Simulation summary

Compound, Symmetry, System, Functional, Remark, Result, experimental value
Co6IrNi, P-6m2, "neutral vacancy on the cobalt sublattice (V_Co) (site 1 of 2), 24-site supercell, all Δμ = 0 relative to the elemental phases", r2SCAN+rVV10, -, formation energy E_f 2.0 eV, -
Al2IrRh3W2, I4mm, -, PBEsol, -, "density of states within about 0.4 eV of the Fermi energy 0.353 states/eV per atom; G_H 158.1 GPa; aggregate Young's modulus Y (VRH) 397.1 GPa; frequency of the highest optical mode at Γ in the computed cell 373.5 cm-1; energy of mixing ΔE_mix (reference states: WRh2Al and WIr2Al, both in space group P4/mmm) -4.399 meV/atom; VRH Poisson's ratio 0.256", -
BiCuSe3Sr, P2_1/m, "(010) slab, slab thickness = 8.2 Å", r2SCAN, -, conduction band minimum below the vacuum level 3.3 eV, -
B2NiTi2, P4/mbm, "copper substitutional on nickel (Cu_Ni), site fraction 1/8", PET-OMat-S (machine-learned potential), -, ΔE_sub 0.8 eV, -
Ga2GeO5, Pnnm, -, MACE-MPA-0+D3(BJ) (machine-learned potential), -, E_f -2.0 eV atom⁻¹, -
Ge7S2Se3Te2, Cm, "bismuth substitutional on tellurium (Bi_Te) (site 2 of 2), site fraction 1/6", r2SCAN, -, ΔE_sub 0.9 eV, -
InSn2Y2, P4/mbm, -, HSEsol, -, density of states within about 0.4 eV of the Fermi energy 0.423 states/eV per atom, -
Bi8Ca4Ni3, P-4m2, "neutral vacancy on the bismuth sublattice (V_Bi) (site 1 of 4), 30-site supercell, all Δμ = 0 relative to the elemental phases", PBEsol, doubtful, formation energy E_f 0.9 eV, -
SrNiF4, Cmc21, "(010) surface, 21.5 Å film", HISS, not the ground state, max. atomic spin moment m_s 1.816 μ_B, -
Hf2Pt2Se5Te3, Pm, "chlorine substitutional on selenium (Cl_Se) (site 3 of 5), site fraction 1/10", PET-OMat-S (machine-learned potential), doubtful: it includes the strain energy of another functional's geometry, ΔE_sub -0.9 eV, -
nickel titanium, Cmcm, -, r2SCAN, -, atomic volume 13 Å³/atom, TiNi (P21/m): volume = 13.73 Å³/atom (diffraction)
FePdNi, I4mm, "(100) surface, 5.2 Å film", PBEsol, -, specific surface energy 2.3 J/m2, -
CoFe4Si, -, "(101)-oriented film, around 11 Å in thickness, indices relative to the ordered structure's axes, outermost Fe exchanged for Mn", AM05, -, workfunction 3.6 eV, -
AlRbS2, Ama2, -, r2SCAN+D3(BJ), -, theoretical largest eigenvalue gap in the neighborhood of the Fermi level 3.866 eV; theoretical energy gap between occupied and unoccupied states 3.866 eV, -
B2FeNi3, C2, "neutral vacancy on the boron sublattice (V_B) (next to 2 B, 4 Fe and 4 Ni), 36-site supercell, all Δμ = 0 relative to the elemental phases", r2SCAN, doubtful: it includes the strain energy of another functional's geometry, formation energy E_f 0.9 eV, -
Ga2MnPd, P4/mmm, -, PBEsol, -, longitudinal sound velocity v_l (polycrystalline) 5.062 km s⁻¹; polycrystalline shear wave velocity 2.566 km s⁻¹; Debye temperature from elastic constants 360.0 K, -
La2O9SiTi2, C2/m, "vanadium substitutional on titanium (site 1 of 2), site fraction 1/4", PBEsol, -, max. atomic spin moment m_s 0.822 μ_B, -
PS4Sc4, I4/m, "(110) slab, slab thickness = 5.8 Å", r2SCAN, -, ⟨d_NN⟩ 2.478 Å; distance between the top and bottom atomic planes of the slab 5.395 Å; shortest interatomic distance 2.436 Å, -
ErGe2Ni2, I4/mmm, -, LDA+U, -, density of states within about 0.2 eV of the Fermi energy 0.784 states/eV per atom; DOS spin polarization near E_F -15.80 %; max. atomic spin moment m_s 2.936 μ_B, -
chalcopyrite copper indium ditelluride, -, "zirconium substitutional on copper (Zr_Cu), site fraction 1/8", mBEEF, "doubtful: the moment doesn't fit the electron count, so bands are partly filled on this k-mesh", theoretical energy gap between occupied and unoccupied states 0.000 eV, -
BrF4Li, I-4, "sulfur substitutional on bromine (S_Br), with 25% sulfur", PBEsol+SOC, -, theoretical largest eigenvalue gap in the neighborhood of the Fermi level 1.417 eV; theoretical energy gap between occupied and unoccupied states 1.417 eV, -
CaNi2O5, Pmmn, "(100) slab, slab thickness = 3.6 Å", PET-OMat-S (machine-learned potential), -, specific surface energy 0.6 J/m2, -
Al2Ru3Ti, -, "(010)-oriented film, around 13 Å thick, {110} surface in the parent cubic setting, substitutional Ga on the outermost Al sites", LDA, -, workfunction 4.9 eV, -
CrGeMn2N, I4/mcm, -, r2SCAN, doubtful, atomic volume 12 Å³/atom, -
CuNi5Te8, I-4m2, -, HSE06, -, density of states within about 0.4 eV of the Fermi energy 0.468 states/eV per atom, -
Ba3BiNa3Sb2, P-62m, -, r2SCAN, -, E_f -1.0 eV atom⁻¹, -
AgCNO, P2_1/m, -, LC-ωPBE, -, theoretical largest eigenvalue gap in the neighborhood of the Fermi level 10.02 eV; theoretical energy gap between occupied and unoccupied states 10.02 eV, -
ilmenite-type cadmium metastannate, -, "silver substitutional on tin (Ag_Sn), with 25% silver", optB86b-vdW, -, total magnetization of the cell 0.997 μ_B; max. atomic spin moment m_s 0.267 μ_B, -
FeIr3, P4/mmm, "lutetium substitutional on iridium (Lu_Ir) (site 1 of 2), site fraction 1/24", PBEsol, -, ΔE_sub -0.4 eV, -
GeN2OSi, Cc, "(010) slab, slab thickness = 11.3 Å", MS1, -, theoretical minimum direct band gap 2.979 eV, -
IrMgP, P2_1/c, "rhodium substitutional on iridium (Rh_Ir), site fraction 1/8", r2SCAN, -, ΔE_sub -0.3 eV, -
I2S2Zr, C2/m, "2D sheet, thickness of 4 layers", HSE06+D3, -, cleavage energy E_cl 0.1 J/m2, -